Nb4ReMo (space group Cmmm) (at 1.5 GPa) was studied in PET-OMat-S (machine-learned potential), where its volume equals 17.1 Å³ per atom.

Within PET-OMat-S (machine-learned potential), NiPt2Si (space group Fmmm, orthorhombic) is found to have a volume of 13.6 Å³ per atom.

BiFTe (space group P3m1, trigonal) was studied in SevenNet-l3i5+D3(BJ) (machine-learned potential), where its volume equals 24.7 Å³ per atom.

F5In2Pd (space group P4/mmm, tetragonal) (under biaxial strain of +1% in the (001) plane) was studied in PET-OMat-S (machine-learned potential), where its volume equals 20.3 Å³ per atom.

Cd3PbS4 (space group Pm-3m, cubic) was studied in PBEsol, where its volume equals 21.2 Å³ per atom.

In the lab, SbGaCl6 (P21/c) shows a volume of 29.48 Å³/atom (diffraction). Within SevenNet-0 (machine-learned potential), SbGaCl6 (space group R-3) is found to have a volume of 26.7 Å³ per atom.

Experimentally, CH4N2S (Pnma) has a volume of 11.27 Å³/atom (diffraction). Within HSE06+D3, thiourea phase V (CH4N2S) is found to have a volume of 10.9 Å³ per atom.

Cl4ORbV (space group C2, monoclinic) was studied in r2SCAN+D3(BJ), where its volume equals 24.1 Å³ per atom.

Al8AsGa2P4Sb5 (space group C2, monoclinic) (under biaxial strain of +1% in the (001) plane) was studied in HSE06, where its volume equals 25.1 Å³ per atom.

Within PBEsol, Nb3Ta5 (space group P4/mmm, tetragonal) (under biaxial strain of +0.75% in the (001) plane) is found to have a volume of 17.7 Å³ per atom.

Measurements on unstrained CaNiN (P42/mmc) find a volume of 14.98 Å³/atom (diffraction). Within MACE-MPA-0 (machine-learned potential), CaNiN (space group P4/mmm) (+1.6% uniaxial strain along [001]) is found to have a volume of 15.1 Å³ per atom.

Mg4SSe2Te (space group Aem2, orthorhombic) was studied in HSE06, where its volume equals 26.9 Å³ per atom.

As measured, C7H13Cl2N (P212121) has a volume of 9.96 Å³/atom (293 K, diffraction). C7H13Cl2N (space group P212121, orthorhombic) was studied in r2SCAN+D3(BJ), where its volume equals 9.2 Å³ per atom.

In experiments on unstrained TiPt3 (Pm-3m), the volume is 14.80 Å³/atom (diffraction). L12 TiPt3 (space group Pm-3m) (-0.5% uniaxial strain along [001]) was studied in HSE06, where its volume equals 14.9 Å³ per atom.

Within PBEsol, BiIn2O6Y (space group P-6m2, hexagonal) is found to have a volume of 14.6 Å³ per atom.

ILiO2Sr2 (space group R-3m, rhombohedral) was studied in r²SCAN, where its volume equals 23.8 Å³ per atom.

AgCo4Ti3 (space group P3m1, trigonal) was studied in PBEsol, where its volume equals 13.2 Å³ per atom.

In the lab, CaN2Si (Pbca) shows a volume of 12.11 Å³/atom (150 K, diffraction). CaN2Si (space group P4/nmm, tetragonal) was studied in MACE-MPA-0 (machine-learned potential), where its volume equals 11.8 Å³ per atom.

C2Hf7N2Si (space group Pmm2, orthorhombic) was studied in BEEF-vdW, where its volume equals 15.7 Å³ per atom.

CoFeMnNi5 (space group P4/mmm, tetragonal) was studied in PET-OMat-S (machine-learned potential), where its volume equals 11.1 Å³ per atom.

NO3Sr2Ta (space group Immm, orthorhombic) was studied in PBEsol, where its volume equals 14.6 Å³ per atom.

In the lab, TaAl3 (I4/mmm) shows a volume of 15.75 Å³/atom (293 K, diffraction). D022 TaAl3 (space group I4/mmm) was studied in PBEsol, where its volume equals 15.6 Å³ per atom.

In the lab, AmO2 (Fm-3m) shows a volume of 12.95 Å³/atom (diffraction). AmO2 (space group Fm-3m, cubic) was studied in HSE06, where its volume equals 12.9 Å³ per atom.

AlCo3Ge2WZr2 (space group Pm, monoclinic) was studied in PET-OMat-S (machine-learned potential), where its volume equals 14.9 Å³ per atom.